Computed values

HSE06 predicts that a neutral Ag vacancy in KAgCl3 (C2/c) (30-atom cell) has a computed widest gap near the Fermi level of 3.550 eV and a computed gap between filled and empty levels of 0.000 eV. HSE06 gives a neutral vacant W site (site 2 of 4) in W4MoS7Se3 (#8) (30-atom cell, chemical potentials of the pure elements) (remark: doubtful: it includes the strain energy of another functional's geometry) a formation energy of 6.29 eV. HSE06 gives the (100) surface of KCaAs (P4/nmm) (12.7 Å film) an ionization energy of 3.81 eV. PET-OMat-S (machine-learned potential) gives Pd substituting for Ni in Ni6CuIn5 (P-6m2) (1 in 18) a substitution energy of -0.41 eV. rVV10 predicts that Ga8BiSe7 (P-3m1) (middle pair) has a computed gap between filled and empty levels of 0.000 eV. PBEsol+DMFT gives Heusler NbCo2Al (Fm-3m) a largest lasting moment of a d shell in the paramagnet of 0.551 μB, a largest instantaneous moment of a d shell of 1.706 μB and a mass enhancement of the quasiparticles of 2.016. PBEsol predicts that CaCuAs (#189) has a formation energy of -0.75 eV per atom. rSCAN gives a (111) film of AuGa2 (about 10 Å thick) a work function of 4.44 eV. HSE06 gives a (110)-oriented slab of Zr2NbIn (~12 Å thick, outermost In replaced by Pb) a density of states within about 0.2 eV of the Fermi level of 0.826 states/eV per atom. r2SCAN+SOC predicts that CaAuAgIn (#216) has a density of states within about 0.4 eV of the Fermi level of 0.378 states/eV per atom. PBEsol predicts that LuCuSrSe3 (#63) has a formation energy of -1.53 eV per atom. HSE06 predicts that Fe2Co3Ni4(001) surface (#12) (thickness t = 10.5 Å) (remark: doubtful: it includes the strain energy of another functional's geometry) has a surface energy of 2.06 J/m². rMS-RPBEl predicts that TaRu6Ga5(010) surface (#65) (thickness t = 19.2 Å) has a density of states within about 0.2 eV of the Fermi level of 0.718 states/eV per atom. HSE06 gives inverse Heusler Mn2CoGa(110) surface (thickness t = 4.0 Å) a computed band gap of 0.00 eV. Measurements on bulk Mn2CoGa (F-43m) find a band gap of 0 eV (metallic, no gap). r2SCAN gives RhNiAl2 (#123) a lattice constant a of 4.053 Å and a lattice constant c of 9.216 Å. SCAN+rVV10 gives MgCdTeSe (#9) a computed band gap of 1.81 eV.